DFT results

According to PBE0@PBE, a sheet of Hf3ZrSe8 (+1.5% biaxial strain in its plane) has a calculated lowest direct bandgap of 2.276 eV.
At the PBEsol level, Al4Hf3C6 (space group R-3m, no. 166) shows a volume per atom of 11.8 Å^3/atom.
According to r2SCAN, HfNi6Al (space group P4/mmm, no. 123) has a calculated band gap of 0.00 eV.
At the PBE level, ordered In0.8Al0.2Sb (space group Cm, no. 8) shows a formation energy per atom of -0.13 eV per atom.
At the PBE level, Ta2NbMoCo8 (space group P3m1) (+1.6% uniaxial strain along [0001]) shows an avg. transverse strain ε_T of -0.432 %.
At the r2SCAN level, ordered Sr0.5Ca0.5 (space group P4/mmm, no. 123) shows an electronic density of states near the Fermi level (within about 0.2 eV) of 1.255 states/eV per atom and a mean Fermi speed of 3.646 10⁵ m/s.
At the PBEsol level, Sr2HfZrO6 (space group C2/m) shows a volume per atom of 13.6 Å^3/atom.
At the PBEsol level, Sn3PtS7Se (space group R3m, no. 160) (+1% [0001] uniaxial strain) (remark: doubtful) shows an ε_s of 13.7.
According to PBEsol, BaCuSnSe4 (space group I4mm, no. 107) has a formation energy per atom of -0.51 eV per atom.
According to MACE-MPA-0 (machine-learned potential), ordered In0.5Ga0.25Al0.25As (space group P3m1, no. 156) has a formation energy per atom of -0.31 eV per atom.
According to PBEsol, FeCoPd (space group P3m1, no. 156) (-2% [0001] uniaxial strain) has a calculated band gap of 0.00 eV.
At the MACE-MPA-0 (machine-learned potential) level, CaZn5O6 (space group P3m1, no. 156) (remark: doubtful: the cell is unstable against strain in DFT) shows an elastic stiffness c44 of 3.43 GPa and a Poisson's ratio (Voigt–Reuss–Hill average) of 0.433.
According to PBEsol, zinc blende ZnO has a lattice parameter along the a axis of 4.551 angstrom, a calculated density of 5.734 g/cm3, a ⟨d_NN⟩ of 1.971 angstrom, a minimum distance from Zn to its nearest neighbors of 1.971 angstrom and a maximum first-shell bond length around zinc of 1.971 angstrom. Measurements on it find a = 4.47 Å (zinc-blende). Measurements on ZnO (phase not stated) find a density of 5.68 g/cm³ (single crystal, hexagonal, class 6mm).
According to PET-OMat-S (machine-learned potential), Ba2SbI (space group P3m1, no. 156) has a volume per atom of 53.4 Å^3/atom.
According to PBE, CoGe (space group Pm-3m) (on the lattice of RuGe) has a ⟨d_NN⟩ of 2.630 angstrom and a mean bond length between the Co site and its 8 nearest neighbours of 2.630 angstrom.
At the LDA level, HfZrSiGeO8 (space group I-4m2) shows a lattice parameter along the a axis of 6.590 angstrom, a lattice constant c of 6.075 angstrom, a calculated density of 6.274 g/cm3 and a ⟨d_NN⟩ of 1.751 angstrom.
At the PBE level, ordered Cd0.5Zn0.5O (space group P3m1, no. 156) (+2.25% isotropic strain within the (0001) plane) shows an ε_⊥ (normal to the (0001) plane) of -2.171 %.
At the MS2 level, ordered CdSnS1.5Te0.5 (space group Pmmm, no. 47) shows an electronic density of states near the Fermi level (within about 0.2 eV) of 0.193 states/eV per atom.
At the r2SCAN level, AuGaAl2Sb4 (space group Cm) shows a volume per atom of 29.3 Å^3/atom.
At the PBEsol0 level, tantalum mononitride (TaN) (space group I41md, no. 109) (-1% isotropic strain within the (110) plane) (remark: doubtful: the step to a band edge, which was taken from another method's bands, may not hold here) shows a calculated lowest direct bandgap of 2.077 eV.
At the PBEsol level, YSc2InN4 (space group P2/m, no. 10) shows an electron effective mass m* of 0.28 m_e.
According to PBEsol, CuAu-ordered InGaSb2 (space group P-4m2) (-2% biaxial strain in the (001) plane) has a strain energy per atom of 5.823 meV/atom and a half-trace of the in-plane stress tensor (compression negative) of -1.483 GPa.
At the PET-MAD-S 1.6 (machine-learned potential) level, α-magnesium bismuthide shows a lowest zone-center optical phonon frequency (negative if imaginary) of 57.87 cm⁻¹.
According to LDA, LaBi2FeO6 (space group R3, no. 146) (at 5 GPa) has a highest spin magnetic moment among all atomic sites of 4.061 μ_B.
At the MACE-MPA-0 (machine-learned potential) level, Fe6PtAu (space group P4/mmm) shows a formation energy per atom of 0.03 eV per atom.
According to MS2, TaWS4 (space group P-6m2) has a calculated band gap of 0.00 eV.
According to MACE-MPA-0 (machine-learned potential), Cs2NaCuO2 (space group C2/m, no. 12) (remark: without LO-TO splitting) has a highest-frequency Γ mode without LO–TO splitting of 608 cm⁻¹.
According to PBEsol, CoFe (space group R-3m, no. 166) (+1.5% [0001] uniaxial strain) has a lattice parameter along the a axis of 2.478 angstrom, a lattice constant c of 12.26 angstrom, a calculated density of 8.770 g/cm3, a ⟨d_NN⟩ of 2.478 angstrom, a minimum distance from Co to its nearest neighbors of 2.478 angstrom and a maximum first-shell bond length around cobalt of 2.495 angstrom. Experimentally, unstrained CoFe (wairauite, Pm-3m) has a density of 8.23 g/cm³ (calculated from X-ray cell).
According to PBE, a sheet of BiAsSTe2 (on the lattice of BiSbSTe2) has a ⟨d_NN⟩ of 2.878 angstrom, a thickness t measured between outermost atomic centres of 6.818 angstrom and a mean bond length between the As site and its 6 nearest neighbours of 2.964 angstrom.
At the RPBE+D3 level, germanium(IV) sulfide (GeS2) (space group Pa-3, no. 205) shows a volume per atom of 18.3 Å^3/atom. When GeS2 (I-42d) is measured, the volume is 22.88 Å³/atom (diffraction).
At the PET-MAD-S 1.6 (machine-learned potential) level, PbZrO3 (space group Amm2) (-1% biaxial strain in the (001) plane) shows a volume per atom of 14.5 Å^3/atom. Measurements on unstrained PbZrO3 (Amm2) find a volume of 14.36 Å³/atom (diffraction).
At the PBE level, HfV2Si3C6 (space group P31m, no. 157) shows a formation energy per atom of 0.00 eV per atom.